First-principles data

crystal, symmetry, case, theory, remark, calculated bandgap energy [eV], experiment
η-AuSn4, Ccce, +1% biaxial strain parallel to (001), LDA+SOC, -, 0.0, -
AlB2P2As, I-4m2, -, HSE06@PBE, -, 1.3, -
AlTaO4, Cmc21, -, GGA-PBE, -, 3.3, -
NaYBi6, P4/mmm, at 3 GPa, RPBE, -, 0.0, -
ordered AlP0.5Sb0.5, P-4m2, -, B3LYP, -, 1.9, -
Si3CGe2, Cm, -, r²SCAN, -, 0.0, -
zinc blende CuCl, -, -, GW (G₀W₀@PBE), -, 1.2, band gap = 3.35 eV
ScAgSe2, R3m, -, GGA-PBEsol, -, 0.7, -
CuCl2, Pnnm, -, rev-vdW-DF2, -, 0.0, -
YGaAlN3, P3m1, -, GW (G₀W₀@PBE), -, 1.8, -
Ga2AlAs3, P3m1, -, GW (G₀W₀@PBE), -, 1.2, -
L10 FePd, P4/mmm, -, AM05, -, 0.0, -
GeSb2Se2Te2, -, "two-dimensional crystal, +1.2% in-plane biaxial strain", DFT-LDA, -, 0.3, -
Hf4Ti3N7, R-3m, +3% uniaxial deformation along [0001], GGA-PBEsol, -, 0.0, -
ordered Sn0.5Ge0.5Se0.5Te0.5, P4mm, -, WC, doubtful: the gap is so narrow that the bands may be crossed or inverted, 0.1, -
Ag4FCl3, P4/mmm, "+1% biaxial strain parallel to (110), zero out-of-plane strain", GFN1-xTB (tight binding), -, 1.7, -
Mn2FeTe3, R-3c, +3% biaxial strain parallel to (0001), GGA-PBEsol, -, 0.0, -
2H-WSe2, -, "+3.6% biaxial strain parallel to (0001), zero out-of-plane strain", optB88-vdW, -, 0.7, unstrained WSe2 (P63/mmc): band gap = 1.2 eV (indirect)
wolframite-type ScNbO4, P2/c, -, DFT-LDA, -, 3.5, "optical gap = 4.8 eV (from a fit with excitons, not a Tauc plot, at room temperature, by diffuse reflectance, on a powder)"
PbO, -, "two-dimensional crystal, +6% in-plane uniaxial strain perpendicular to the shortest lattice vector, other dimensions fixed", GGA-PBEsol, -, 2.3, -
In3Ga2Al3P8, Cm, -1.5% biaxial strain in the (001) plane, DFT-LDA, doubtful: the result may owe much to the strain of another method's geometry, 1.2, -
cubic perovskite CaTiO3, -, -, r²SCAN, -, 2.3, "CaTiO3 (perovskite, Pnma): band gap = 3.49 eV (commercial sample)"
In2TeP, Imma, at 6 GPa, DFT-LDA, -, 0.0, -
SnO2, P42/nmc, -, GGA-PBE, -, 0.7, "SnO2 (rutile, P42/mnm): band gap = 3.7 eV (0 K)"
WMoS2Te2, P3m1, +6.75% shear strain between [1-100] and [11-20], GW (G₀W₀@PBE), "doubtful: the k-points may have missed a band edge, or a crossing of bands", 0.6, -
MoS2, -, two-dimensional crystal, HSE, "doubtful: the step to a band edge, which was taken from another method's bands, may not hold here", 0.0, -
HfMo2N3, C2/m, "[010] axis strained by +1.6%, remaining dimensions unchanged", GGA-PBEsol, -, 0.0, -
W3Hf4MoSi8, Pm, -, r²SCAN, doubtful: it relaxed to a cell whose proportions differ from the given one's by over 8%, 0.0, -
InS, R3m, on the lattice of InSe, HSE06@PBE, -, 0.8, "unstrained InS (orthorhombic, Pnnm): band gap = 1.9 eV"
MgO, -, two-dimensional crystal, GGA-PBE, -, 3.2, -
delta-NbH2, -, -, DFT-LDA, -, 0.0, -
Ba2TiSnO6, P4/mmm, at 16 GPa, HSE03, -, 4.4, -